[r²SCAN] Sn2CS [P63/mmc]: ρ_calc = 6.462 g cm⁻³, mean nearest-neighbour (NN) spacing = 2.548 angstrom, a = 3.608 angstrom, cell parameter along the c axis = 12.83 angstrom, Sn-site bond length averaged over the 3 nearest neighbours = 2.456 angstrom
[r²SCAN] LaLuS3 [C2/m]: ρ_calc = 5.506 g cm⁻³, mean nearest-neighbour (NN) spacing = 2.707 angstrom, a = 16.09 angstrom, b lattice parameter = 4.525 angstrom, cell parameter along the c axis = 7.613 angstrom, lattice parameter β (conventional cell) = 116.9 deg
[GGA-PBE] cubic CdSrCrBiSe6 [F-43m]: ρ_calc = 5.463 g cm⁻³, mean nearest-neighbour (NN) spacing = 2.721 angstrom, a = 10.44 angstrom, Cd-site bond length averaged over the 12 nearest neighbours = 3.694 angstrom
[GGA-PBEsol] orthorhombic CSn2 [Imma]: ρ_calc = 6.788 g cm⁻³, mean nearest-neighbour (NN) spacing = 2.075 angstrom, a = 2.806 angstrom, b lattice parameter = 13.79 angstrom, cell parameter along the c axis = 6.309 angstrom, mean first-shell distance ⟨R⟩ for the Sn site = 2.332 angstrom
[GGA-PBEsol] TaCo3 [P63/mmc], at 5 GPa: ρ_calc = 13.11 g cm⁻³, mean nearest-neighbour (NN) spacing = 2.435 angstrom, smallest separation between any cobalt atom and another atom = 2.402 angstrom [experiment: TaCo3 (α, Cu3Au type, Pm-3m) at ambient pressure: density 12.25 g/cm³ (X-ray density, metastable phase, X-ray diffraction)]
[rVV10] rhombohedral PbSb2S2Te2 [R-3m]: ρ_calc = 6.090 g cm⁻³, mean nearest-neighbour (NN) spacing = 3.002 angstrom, a = 4.248 angstrom, cell parameter along the c axis = 40.30 angstrom, Sb-site bond length averaged over the 6 nearest neighbours = 3.006 angstrom
[GGA-PBEsol] monoclinic germanium oxide [C2/c]: ρ_calc = 4.343 g cm⁻³, mean nearest-neighbour (NN) spacing = 1.757 angstrom, a = 7.394 angstrom, b lattice parameter = 13.26 angstrom, cell parameter along the c axis = 7.380 angstrom, lattice parameter β (conventional cell) = 117.8 deg [experiment: GeO2 (phase not stated): density 4.228 g/cm³ (298 K)]
[r²SCAN] triclinic GaAlAs2 [P1], ordered P1 structure: ρ_calc = 4.486 g cm⁻³, mean nearest-neighbour (NN) spacing = 2.454 angstrom, a = 6.947 angstrom, b lattice parameter = 8.021 angstrom, cell parameter along the c axis = 8.022 angstrom
[GGA-PBEsol] WMn [Pm-3m] (remark: not the ground state): ρ_calc = 15.14 g cm⁻³, mean nearest-neighbour (NN) spacing = 2.572 angstrom, a = 2.969 angstrom, smallest separation between any tungsten atom and another atom = 2.572 angstrom
[LDA] monoclinic Ga3AlP4 [Cm]: ρ_calc = 3.779 g cm⁻³, mean nearest-neighbour (NN) spacing = 2.338 angstrom, a = 14.20 angstrom, b lattice parameter = 3.814 angstrom, cell parameter along the c axis = 6.601 angstrom, lattice parameter β (conventional cell) = 117.7 deg
[r²SCAN] cubic Au2CoSn [Fm-3m]: ρ_calc = 13.47 g cm⁻³, mean nearest-neighbour (NN) spacing = 2.839 angstrom, a = 6.557 angstrom, Co-site bond length averaged over the 8 nearest neighbours = 2.839 angstrom
[r²SCAN] orthorhombic sodium bromide [Cmcm]: ρ_calc = 3.056 g cm⁻³, a = 4.037 angstrom, b lattice parameter = 13.20 angstrom, cell parameter along the c axis = 4.198 angstrom [experiment: NaBr (NaCl structure, Fm-3m): density 3.2 g/cm³]
[GGA-PBE] A-site-ordered perovskite CCTO: ρ_calc = 4.913 g cm⁻³, mean nearest-neighbour (NN) spacing = 2.013 angstrom, a = 7.460 angstrom, Ti-site bond length averaged over the 6 nearest neighbours = 1.981 angstrom [experiment: a = 7.393 Å (cubic perovskite-related)]
[GGA-PBE] orthorhombic BSi2N [Pmm2]: ρ_calc = 3.021 g cm⁻³, mean nearest-neighbour (NN) spacing = 1.795 angstrom, a = 2.621 angstrom, b lattice parameter = 3.570 angstrom, cell parameter along the c axis = 4.758 angstrom, Si-site bond length averaged over the 4 nearest neighbours = 2.228 angstrom
[r²SCAN] fluorite zirconium oxide: ρ_calc = 6.209 g cm⁻³, mean nearest-neighbour (NN) spacing = 2.204 angstrom, a = 5.089 angstrom, Zr-site bond length averaged over the 8 nearest neighbours = 2.204 angstrom [experiment: density 5.89 g/cm³ (cubic, single crystal), a = 5.1 Å (cubic, CaO-stabilized, rounded value)]
[GGA-PBEsol] rutile vanadium(IV) oxide [P4_2/mnm]: ρ_calc = 4.768 g cm⁻³, mean nearest-neighbour (NN) spacing = 1.906 angstrom, a = 4.538 angstrom, cell parameter along the c axis = 2.804 angstrom, V-site bond length averaged over the 6 nearest neighbours = 1.910 angstrom [experiment: density 4.65 g/cm³ (C4 (rutile type)), a = 4.53, c = 2.869 Å (rutile, high-temperature tetragonal phase)]
[rev-vdW-DF2] tetragonal AgSn2SbBr8 [P4mm]: ρ_calc = 3.764 g cm⁻³, mean nearest-neighbour (NN) spacing = 2.760 angstrom, a = 5.613 angstrom, cell parameter along the c axis = 15.49 angstrom, mean first-shell distance ⟨R⟩ for the Ag site = 2.610 angstrom
[GGA-PBE] Pd5BiSn [R3m]: ρ_calc = 10.97 g cm⁻³, mean nearest-neighbour (NN) spacing = 2.686 angstrom, a = 4.594 angstrom, cell parameter along the c axis = 21.37 angstrom, Bi-site bond length averaged over the 13 nearest neighbours = 3.053 angstrom
[GGA-PBEsol] In4AlSb2As3 [C2]: ρ_calc = 5.373 g cm⁻³, mean nearest-neighbour (NN) spacing = 2.595 angstrom, a = 13.78 angstrom, b lattice parameter = 6.195 angstrom, cell parameter along the c axis = 9.741 angstrom, lattice parameter β (conventional cell) = 134.8 deg
[GGA-PBEsol] LaAs [F-43m]: ρ_calc = 4.678 g cm⁻³, mean nearest-neighbour (NN) spacing = 2.910 angstrom, a = 6.721 angstrom, smallest separation between any lanthanum atom and another atom = 2.910 angstrom
[GGA-PBEsol] tetragonal CsRbSn2I6 [P4/mmm]: ρ_calc = 4.340 g cm⁻³, mean nearest-neighbour (NN) spacing = 3.328 angstrom, a = 6.152 angstrom, cell parameter along the c axis = 12.30 angstrom, Sn-site bond length averaged over the 6 nearest neighbours = 3.076 angstrom
[GGA-PBE] CoPt2Al2 [Imm2]: ρ_calc = 11.89 g cm⁻³, mean nearest-neighbour (NN) spacing = 2.491 angstrom, a = 2.784 angstrom, b lattice parameter = 3.720 angstrom, cell parameter along the c axis = 13.57 angstrom, Pt-site bond length averaged over the 12 nearest neighbours = 2.771 angstrom
[GGA-PBEsol] B2 nickel monoaluminide, -1.6% equibiaxial strain in (110): ρ_calc = 6.194 g cm⁻³, mean nearest-neighbour (NN) spacing = 2.440 angstrom, shortest Al–neighbor distance in the first coordination shell = 2.440 angstrom, distance from aluminum to the furthest atom in its first coordination sphere = 2.484 angstrom, strain component in the direction normal to (110) = 1.107 % [experiment: unstrained NiAl (Pm-3m): density 5.86 g/cm³]
[PBE+D3(BJ)] SeBr4 [P212121]: ρ_calc = 4.296 g cm⁻³, mean nearest-neighbour (NN) spacing = 2.475 angstrom, a = 6.696 angstrom, b lattice parameter = 7.431 angstrom, cell parameter along the c axis = 12.39 angstrom, mean first-shell distance ⟨R⟩ for the Br site = 2.506 angstrom [experiment: SeBr4 (phase not stated): density 4.029 g/cm³]
[GGA-PBE] zinc-blende GaAs [F-43m], +2.4% biaxial strain in the (110) plane: ρ_calc = 4.877 g cm⁻³, mean nearest-neighbour (NN) spacing = 2.505 angstrom, shortest As–neighbor distance in the first coordination shell = 2.505 angstrom, distance from arsenic to the furthest atom in its first coordination sphere = 2.535 angstrom, strain component in the direction normal to (110) = -1.049 % [experiment: unstrained GaAs (zincblende, F-43m): density 5.316 g/cm³ (300 K)]
[GGA-PBEsol] B1 rubidium chloride, +1.5% equibiaxial strain in (001): ρ_calc = 2.793 g cm⁻³, mean nearest-neighbour (NN) spacing = 3.259 angstrom, shortest Rb–neighbor distance in the first coordination shell = 3.259 angstrom, distance from rubidium to the furthest atom in its first coordination sphere = 3.321 angstrom, strain component in the direction normal to (001) = -0.406 % [experiment: unstrained RbCl (cubic, Fm-3m): density 2.8 g/cm³ (given as specific gravity)]
[GGA-PBEsol] rhombohedral TlCrS2 [R-3m] (remark: not the ground state): ρ_calc = 6.347 g cm⁻³, mean nearest-neighbour (NN) spacing = 2.500 angstrom, a = 3.360 angstrom, cell parameter along the c axis = 25.73 angstrom, Tl-site bond length averaged over the 2 nearest neighbours = 2.981 angstrom
[GGA-PBE] tetragonal TiZrSi2O8 [I-4]: ρ_calc = 4.657 g cm⁻³, mean nearest-neighbour (NN) spacing = 1.736 angstrom, a = 4.687 angstrom, cell parameter along the c axis = 10.49 angstrom, Ti-site bond length averaged over the 8 nearest neighbours = 2.142 angstrom
[GGA-PBEsol] Mn3InC [Pm-3m]: ρ_calc = 8.419 g cm⁻³, mean nearest-neighbour (NN) spacing = 2.090 angstrom, a = 3.860 angstrom, Mn-site bond length averaged over the 2 nearest neighbours = 1.930 angstrom [experiment: a = 3.997 Å (room-temperature powder XRD)]
[r²SCAN] SnMgSeTe [P3m1]: ρ_calc = 4.290 g cm⁻³, mean nearest-neighbour (NN) spacing = 2.731 angstrom, a = 4.898 angstrom, cell parameter along the c axis = 6.514 angstrom, Sn-site bond length averaged over the 4 nearest neighbours = 2.891 angstrom
[GGA-PBE] cubic ZnFeCo4S8 [F-43m]: ρ_calc = 4.665 g cm⁻³, mean nearest-neighbour (NN) spacing = 2.264 angstrom, a = 9.559 angstrom, Fe-site bond length averaged over the 4 nearest neighbours = 2.268 angstrom
[GGA-PBEsol] TiPt3Al8 [C222]: ρ_calc = 7.129 g cm⁻³, mean nearest-neighbour (NN) spacing = 2.619 angstrom, a = 5.269 angstrom, b lattice parameter = 8.753 angstrom, cell parameter along the c axis = 8.577 angstrom, Pt-site bond length averaged over the 10 nearest neighbours = 2.636 angstrom